{"formula": "C12H14Cl4N4O2Pt", "sg": "P-1", "case": "under 3 GPa pressure", "xc": "MVS", "computed band gap [eV]": 1.99}
{"formula": "C10H9NO2", "sg": "P21", "xc": "HISS", "computed band gap [eV]": 4.26}
{"formula": "C24H14N2O2Te2", "sg": "P21/c", "xc": "rVV10", "computed band gap [eV]": 0.84}
{"formula": "Sr2AgAuBi2", "sg": "P-4m2", "case": "uniaxial [100] strain of -2%", "xc": "DFT (r2SCAN)", "computed band gap [eV]": 0.00}
{"formula": "PbMnC2O6", "sg": "R-3m", "xc": "hybrid DFT (HSE06)", "computed band gap [eV]": 2.97}
{"formula": "Ti5Ir4Al", "sg": "P4/mmm", "xc": "DFT (r2SCAN)", "computed band gap [eV]": 0.00}
{"formula": "Sr4Zr3O10", "sg": "I4/mmm", "xc": "mBJ", "computed band gap [eV]": 4.23}
{"formula": "Sr2PtAuGa12", "sg": "I4/mmm", "case": "ε_biax = +2% in the (100) plane", "xc": "HISS", "computed band gap [eV]": 0.00}
{"formula": "tetragonal InTe", "sg": "I4/mcm", "case": "uniaxial [001] strain of +2.4%", "expt.": "unstrained InTe (I4/mcm): band gap = 0.22 eV (polycrystal, optical absorption)", "xc": "DFT (r2SCAN)", "remark": "doubtful: the gap is so narrow that the bands may be crossed or inverted", "computed band gap [eV]": 0.08}
{"formula": "ZrO2", "sg": "Pca21", "case": "+3% shear strain between [010] and [100]", "expt.": "ZrO2 (phase not stated): band gap = 5.8 eV (gate oxide)", "xc": "hybrid DFT (HSE06)", "computed band gap [eV]": 5.53}
{"formula": "CsSnBr3", "sg": "P4/mbm", "xc": "DFT-PBEsol", "computed band gap [eV]": 0.43}
{"formula": "MgCdHg4S6", "sg": "Cm", "xc": "hybrid DFT (HSE06)", "computed band gap [eV]": 1.38}
{"formula": "Ba2LaTaO6", "sg": "R-3", "case": "uniaxial [1-100] strain of -0.75%", "xc": "hybrid DFT (HSE06)", "remark": "doubtful: the cells may differ in a second way, such as a distortion that only some of them made, so their differences needn't come from the stated change", "computed band gap [eV]": 5.10}
{"formula": "CrSn12", "sg": "Im-3", "xc": "hybrid DFT (HSE06)", "computed band gap [eV]": 0.00}
{"formula": "Mn3Sn", "sg": "P63/mmc", "case": "at 2 GPa", "xc": "hybrid DFT (HSE06)", "computed band gap [eV]": 0.00}
{"formula": "Be2Cd3SSe4", "sg": "I-4m2", "case": "ε_biax = +3% in the (001) plane", "xc": "GW (G0W0@PBEsol)", "computed band gap [eV]": 1.91}
{"formula": "Na2ScSbTe4", "sg": "P2/m", "xc": "DD-r2SCANH", "computed band gap [eV]": 1.52}
{"formula": "Ba2Ag4In3Ga", "sg": "P-4m2", "xc": "MN15-L", "computed band gap [eV]": 0.00}
{"formula": "LiRhSe2", "sg": "P-3m1", "xc": "DFT-PBEsol", "computed band gap [eV]": 0.36}
{"formula": "CoMoAs2", "sg": "P63/mmc", "xc": "hybrid DFT (HSE06)", "computed band gap [eV]": 0.00}
{"formula": "Pd10InHgSe2", "sg": "I4/mmm", "case": "ε_biax = +2% in the (001) plane, all other strains zero", "xc": "DFT-PBEsol", "computed band gap [eV]": 0.00}
{"formula": "CdZn5S6", "sg": "R3", "case": "uniaxial [11-20] strain of +3%", "xc": "SOGGA", "computed band gap [eV]": 1.66}
{"formula": "Al6N5As", "sg": "R3", "xc": "rSCAN", "computed band gap [eV]": 2.73}
{"formula": "YCuSnS3", "sg": "P21/m", "case": "ε_biax = +3% in the (001) plane, all other strains zero", "xc": "hybrid DFT (HSE06)", "computed band gap [eV]": 2.11}
{"formula": "In4GaSb2As3", "sg": "Cm", "xc": "SCAN+rVV10", "computed band gap [eV]": 0.00}
{"formula": "MgSc2Fe", "sg": "P4/mmm", "case": "ε_biax = +1% in the (001) plane", "xc": "DFT (LDA)", "computed band gap [eV]": 0.00}
{"formula": "Bi2CuAgO4", "sg": "P-6m2", "case": "cell parameters taken from Y2CuAgO4", "xc": "B3PW91", "computed band gap [eV]": 1.82}
{"formula": "NbMoWReSe8", "sg": "Pmm2", "case": "ε_biax = +1.5% in the (010) plane, all other strains zero", "xc": "DFT (LDA)", "computed band gap [eV]": 0.00}
{"formula": "LaFe2CoC", "sg": "P4/mmm", "xc": "r2SCAN+rVV10", "computed band gap [eV]": 0.00}
{"formula": "CdHgSSe", "sg": "Pmm2", "xc": "TM", "computed band gap [eV]": 0.17}
{"formula": "C6H4N2O", "sg": "P21/c", "case": "under 1 GPa pressure", "xc": "HSE06+D3", "computed band gap [eV]": 3.46}
{"formula": "Mo2WPt6Cu3", "sg": "Cmmm", "case": "ε_biax = -2% in the (001) plane", "xc": "hybrid DFT (HSE06)", "computed band gap [eV]": 0.00}